Calculated properties

calcium titanate (CaTiO3) in R-3 (in the CaZrO3 lattice) was studied in r2SCAN meta-GGA (remark: without LO-TO splitting), where its top optical phonon equals 646 cm⁻¹.

ordered Mo0.75W0.25 in Pm-3n was studied in HSE06 hybrid DFT, where its volume equals 15.8 Å³ per atom.

SnAlSc6C2 in Fm-3m was studied in M06-SX (remark: doubtful: it includes the strain energy of another functional's geometry), where its energy of mixing from Sc3AlC and Sc3SnC in the Pm-3m structure equals -17.60 meV/atom.

Within PET-OMat-S (machine-learned potential), Li2KAs in R3m is found to have a volume of 25.9 Å³ per atom.

GaInS2Se in Cm (+2.25% (001) biaxial strain) was studied in MACE-MPA-0 (machine-learned potential), where its lowest optical phonon at the zone centre (negative if imaginary) equals 26.76 cm⁻¹.

Within r2SCAN meta-GGA, Sr2BiTaO6 in R-3 (remark: doubtful) is found to have a mean electron mass of 0.83 electron masses.

Within GGA-PBEsol, Ga2Al2GeAs2Se in C2 is found to have a calculated band gap of 1.03 eV.

Within MVS, chromium tetraboride (CrB4) in Immm (uniaxial strain ∥ [100]: +1.6%, transverse dimensions constant) is found to have a density of states within about 0.2 eV of the Fermi level of 0.122 states/eV per atom.

Within vdW-DF-C09, GaAuLaCa in F-43m is found to have an energy of formation of -0.67 eV per atom.

W3Ge in P4/mmm was studied in HISS, where its calculated band gap equals 0.00 eV.

ZnRh2Nb in P4/mmm was studied in vdW-DF2, where its volume equals 16.1 Å³ per atom.

SnCdPb2Te4 in R3m was studied in HSE06 hybrid DFT, where its calculated band gap equals 0.53 eV.

Within GGA-PBEsol, TaNbTiN3 in Amm2 is found to have a lowest optical phonon at the zone centre (negative if imaginary) of 148.9 cm⁻¹, an electron-phonon coupling constant λ of 0.280 and an electrons' mean free path at 300 K of 5.825 nm. Experiment gives TaNbTiN3 (alloy, Fm-3m) an electron–phonon coupling constant of 0.61 (by McMillan's formula, McMillan formula from Tc and calorimetric Debye temperature).

YAg2KCl6 in R-3 was studied in HSE06 hybrid DFT, where its calculated smallest direct gap equals 4.793 eV.

Hf2ZrSSe5 in P3m1 was studied in HISS, where its calculated band gap equals 1.32 eV.

Within PET-OMat-S (machine-learned potential), Al2GaP2Sb in I-4m2 (+3% (001) biaxial strain) is found to have a mean lattice thermal conductivity at 300 K of 22.05 W/(m K), a lattice thermal conductivity across the c axis at 300 K of 26.68 W/(m K) and a mean lattice thermal conductivity at 300 K with a single isotope of each element of 22.59 W/(m K).

ordered MgGe0.5Si0.5Sb2 in I-4 was studied in r²SCAN+D3(BJ)-ATM, where its mean electron mass equals 0.37 electron masses.

Within LC-ωPBE, IrPbNaH6 in F-43m is found to have a calculated band gap of 7.62 eV.

Within HSE06 hybrid DFT, Cd2SnSiP4 in I-42m (on the lattice of Cd2SnSiAs4) is found to have a calculated band gap of 0.42 eV.

CuMoTi in P4/nmm (biaxially strained by +1.5% in the (100) plane, cell otherwise fixed) was studied in r2SCAN meta-GGA, where its mean distance to the nearest neighbour equals 2.648 Å, its shortest distance from Ti to its first shell of neighbours equals 2.661 Å and its longest distance from Ti to its first shell of neighbours equals 2.765 Å.

Within r²SCAN+D4, AlGa3S2Se4 in Cm (remark: doubtful: it includes the strain energy of another functional's geometry) is found to have an energy of mixing from Ga2SSe2 and Al2SSe2 in the I41md structure of 1.796 meV/atom.

Within r2SCAN meta-GGA, GaMg2Si in Amm2 (under uniaxial strain of -2.25% in the [100] direction) is found to have a lowest optical phonon at the zone centre (negative if imaginary) of 130.2 cm⁻¹.

ordered Ba2.5Ca0.5SiO in Imm2 was studied in HSE06 hybrid DFT (remark: doubtful: it includes the strain energy of another functional's geometry), where its energy of mixing from Ca3SiO and Ba3SiO in the Imma structure equals 36.42 meV/atom.

FeB-type lanthanum monosilicide in Pnma was studied in r2SCAN meta-GGA, where its resistivity at 300 K equals 67.0 μΩ cm. As measured, LaSi (Pnma) has a resistivity of 340 μΩ cm (293 K).